With TM, we obtain for XeF₂ (I4/mmm) (at 2 GPa) a calculated minimum direct band gap of 2.916 eV. With SCAN, we obtain for BaLaAlO₄ (I4mm) a calculated minimum direct band gap of 3.265 eV. Calculations on CuCd2GaS4 (I-42m) with PBEsol0 yield a calculated minimum direct band gap of 2.477 eV. Calculations on delafossite LaCuO₂ (R-3m) (+1.6% biaxial strain in the (10-10) plane, other dimensions held) with r²SCAN+D4 yield a calculated minimum direct band gap of 2.804 eV. Calculations on BaZnC₂O₆ (R-3m) with DFT (r2SCAN) yield a calculated minimum direct band gap of 3.952 eV. With HSE06@PBE, we obtain for Ga6PAs5 (Cm) (-3% biaxial strain in the (010) plane) a calculated minimum direct band gap of 1.456 eV. With MVS, we obtain for hexachlorobenzene (C₆Cl₆) a calculated minimum direct band gap of 4.058 eV. With HSE06+D3(BJ), we obtain for C₂N₄O₄Se₃ (C2/c) a calculated minimum direct band gap of 1.865 eV and a hole effective mass mh* harmonically averaged over directions of 3.363 m_e. Calculations on Ba₂BiAsO₆ (R-3) (on the lattice of Ba2BiSbO6) with DD-PBE0 yield a calculated minimum direct band gap of 3.265 eV. With GW (G0W0 from r²SCAN), we obtain for LaNaSeSO₈ (P3m1) (on the lattice of LaAgSeSO8) a calculated minimum direct band gap of 7.583 eV. With hybrid DFT (HSE06), we obtain for orthorhombic-I HfO₂ (Pbca) (+4.5% shear strain between [001] and [010]) a calculated minimum direct band gap of 6.138 eV. Measurements on unstrained HfO2 (phase not stated) find a smallest direct gap of 5.9 eV. With HSE06+D3, we obtain for C₄H₈N₂O₃ (P2₁) (at 2 GPa) a calculated minimum direct band gap of 6.174 eV and a hole effective mass mh* harmonically averaged over directions of 1.967 m_e. Calculations on Pd₂TeSeO₆ (Cm) with QSGW yield a calculated minimum direct band gap of 3.386 eV. Calculations on RuAl₂ (I4/mmm) with mTASK (remark: doubtful: the gap is so narrow that the bands may be crossed or inverted) yield a calculated minimum direct band gap of 0.771 eV. With N12-SX, we obtain for Ca2ZnNSb (P21/m) a calculated minimum direct band gap of 1.285 eV. With DD-RSH-CAM, we obtain for C₂H₆N₁₀O₂ (P-1) a calculated minimum direct band gap of 6.480 eV. Calculations on C4H20B4F2N2O6 (P-1) (at 3 GPa) with HSE06+D3(BJ) yield a calculated minimum direct band gap of 5.401 eV, a Hill shear modulus of 8.67 GPa, a modulus of elasticity (Hill average) of 23.54 GPa and a Poisson's ratio (Voigt–Reuss–Hill average) of 0.358. Calculations on CsHTe (P2₁/m) (at 2 GPa) with BEEF-vdW yield a calculated minimum direct band gap of 1.756 eV. Calculations on Be₈CoIrAl₂ (P-4m2) (-0.5% uniaxial strain along [100]) with TASK yield a calculated minimum direct band gap of 0.753 eV. With DFT (LDA), we obtain for Mg₂HfZrN₄ (P2/m) (+2% biaxial strain in the (001) plane, other dimensions held) a calculated minimum direct band gap of 1.097 eV. With DFT (r2SCAN), we obtain for In₄Hf₂GeO₁₂ (P1) a calculated minimum direct band gap of 2.960 eV. Calculations on InAl₄As₄Sb (I-4m2) (on the lattice of GaAl4As4Sb) with hybrid DFT (HSE06) yield a calculated minimum direct band gap of 1.699 eV. With hybrid DFT (HSE06), we obtain for chalcopyrite CuInTe₂ (-0.75% uniaxial strain along [001]) a calculated minimum direct band gap of 1.040 eV, a strain energy of 0.224 meV atom⁻¹ and a σ_uniaxial (tensile > 0) of -0.302 GPa. In the lab, unstrained CuInTe2 (I-42d) shows a band gap of 1.0 eV. With HLE17, we obtain for alpha-quartz SiO2 (P3221) (+1.2% shear strain between [11-20] and [0001]) a calculated minimum direct band gap of 7.399 eV. As measured, unstrained SiO2 (P42/mnm) has an optical gap of 8.75 eV (single crystal, 290 K, optical absorption threshold).